Calculated properties

With PBE, we obtain for hcp Y in P63/mmc (+0.75% biaxial strain in the (11-20) plane) a mean density of states in a window of roughly ±0.2 eV centred on E_F of 2.000 states/eV per atom, an average Fermi velocity of 2.559 10⁵ m/s, an energy difference ΔE with respect to the unstrained lattice of 1.261 meV per atom and a half-trace of the in-plane stress tensor (compression negative) of 0.629 GPa.

Calculations on Ti in P6/mmm (-1% biaxial strain in the (0001) plane) with MEAM (force field) (remark: without LO-TO splitting) yield a maximum zone-center phonon frequency (no LO-TO splitting) of 264 cm⁻¹.

With PBEsol, we obtain for Li8Te3O in Pm-3m a m_e* of 0.38 m₀.

Calculations on cubic W3Ni in Pm-3m with PBEsol (remark: doubtful) yield an average Fermi velocity of 4.842 10⁵ m/s.

Calculations on zinc blende InP (+2% uniaxial strain along [111], other dimensions held) with PBEsol (remark: without LO-TO splitting) yield a maximum zone-center phonon frequency (no LO-TO splitting) of 290 cm⁻¹. Measurements on unstrained InP (zincblende, F-43m) find a highest zone-centre phonon of 308.2 cm⁻¹ (4.2 K, quoted from earlier work).

With PBEsol, we obtain for NiSi3P4 in I-42m (-3% biaxial strain in the (001) plane) an atomic volume of 16.7 Å³/atom. When unstrained NiSi3P4 (I-42m) is measured, the volume is 17.22 Å³/atom (diffraction).

Calculations on rhombohedral GaBAsSb in R3m (+2.4% biaxial strain in the (0001) plane) with PBEsol yield an a of 3.929 Å, a c lattice constant of 18.92 Å, a density ρ of 5.462 g/cm3, a mean nearest-neighbor separation of 2.243 Å, a shortest Sb nearest-neighbour distance of 2.378 Å and a d_max from Sb to its first coordination shell of 2.637 Å.

Calculations on hexagonal RuAu in P-6m2 with PET-MAD-S 1.6 (machine-learned potential) (remark: without LO-TO splitting) yield a maximum zone-center phonon frequency (no LO-TO splitting) of 202 cm⁻¹.

With PBEsol, we obtain for tetragonal HfZr2N3 in I4/mmm an a of 3.206 Å, a c lattice constant of 13.61 Å, a density ρ of 9.561 g/cm3 and a mean nearest-neighbor separation of 2.247 Å.

Calculations on trigonal ordered Mg0.5Zn0.5Te in P3m1 with LDA yield an E_f of -0.59 eV/atom.

With PET-OMAD-S (machine-learned potential), we obtain for Rb3AgCl4 in Pm-3m an atomic volume of 30.9 Å³/atom.

With PBEsol, we obtain for trigonal In3P2As in P3m1 (remark: without LO-TO splitting) a maximum zone-center phonon frequency (no LO-TO splitting) of 321 cm⁻¹.